{"formula": "cubic BZO", "case": "[111] axis strained uniaxially by -0.5%", "xc": "PBE", "remark": "without LO-TO splitting", "highest zone-center phonon frequency [cm⁻¹]": 474, "measured": "unstrained BaZrO3 (cubic perovskite, Pm-3m): highest zone-centre phonon = 520 cm⁻¹ (ceramic, IR spectroscopy)"}
{"formula": "GaPO4", "sg": "I-4", "xc": "r²SCAN", "remark": "without LO-TO splitting", "highest zone-center phonon frequency [cm⁻¹]": 1063}
{"formula": "Mo2S3Te", "sg": "P3m1", "case": "+1.5% uniaxial strain along [0001]", "xc": "PBE+D3(BJ)", "remark": "without LO-TO splitting", "highest zone-center phonon frequency [cm⁻¹]": 451}
{"formula": "Sc2GaAlS6", "sg": "R3", "xc": "PBEsol", "remark": "without LO-TO splitting", "highest zone-center phonon frequency [cm⁻¹]": 355}
{"formula": "orthorhombic Ba2OCl2", "sg": "No. 72", "xc": "vdW-DF-cx", "remark": "without LO-TO splitting", "highest zone-center phonon frequency [cm⁻¹]": 433}
{"formula": "InAlN2", "sg": "Pmc21", "case": "+2.4% biaxial strain in the (001) plane", "xc": "PBE", "remark": "without LO-TO splitting", "highest zone-center phonon frequency [cm⁻¹]": 675}
{"formula": "Ge2Si", "sg": "I-4m2", "case": "-2% biaxial strain in the (110) plane", "xc": "r²SCAN", "remark": "without LO-TO splitting", "highest zone-center phonon frequency [cm⁻¹]": 417}
{"formula": "zinc-blende ZnSe", "sg": "No. 216", "case": "biaxial ε∥ = +2%, (001) plane", "xc": "PBEsol", "remark": "without LO-TO splitting", "highest zone-center phonon frequency [cm⁻¹]": 204, "measured": "unstrained ZnSe (zinc blende, F-43m): highest zone-centre phonon = 205 cm⁻¹ (powder, 300 K, Raman scattering)"}
{"formula": "In2AlBi3", "sg": "P3m1", "xc": "PBE", "remark": "without LO-TO splitting", "highest zone-center phonon frequency [cm⁻¹]": 266}
{"formula": "hcp Re", "sg": "P63/mmc", "case": "+0.75% biaxial strain in the (0001) plane", "xc": "PET-OMAD-S (machine-learned potential)", "remark": "without LO-TO splitting", "highest zone-center phonon frequency [cm⁻¹]": 148}
{"formula": "hexagonal AlBNP", "sg": "No. 187", "xc": "rVV10", "remark": "without LO-TO splitting", "highest zone-center phonon frequency [cm⁻¹]": 994}
{"formula": "rhombohedral Co3IrSi4", "sg": "No. 146", "xc": "GFN1-xTB (tight binding)", "remark": "without LO-TO splitting", "highest zone-center phonon frequency [cm⁻¹]": 386}
{"formula": "tetragonal ordered PbS0.8Se0.2", "sg": "No. 119", "xc": "PET-OMat-S (machine-learned potential)", "remark": "without LO-TO splitting", "highest zone-center phonon frequency [cm⁻¹]": 219}
{"formula": "orthorhombic LiGe3P3", "sg": "No. 26", "xc": "SevenNet-l3i5 (machine-learned potential)", "remark": "without LO-TO splitting", "highest zone-center phonon frequency [cm⁻¹]": 366}
{"formula": "vacancy-ordered double perovskite cesium hexaiodostannate(IV)", "case": "biaxial ε∥ = +1.5%, (001) plane", "xc": "PBEsol", "remark": "without LO-TO splitting", "highest zone-center phonon frequency [cm⁻¹]": 159}
{"formula": "orthorhombic ordered In0.75Ga0.25As0.75Sb0.25", "sg": "No. 38", "xc": "MACE-MPA-0 (machine-learned potential)", "remark": "without LO-TO splitting", "highest zone-center phonon frequency [cm⁻¹]": 207}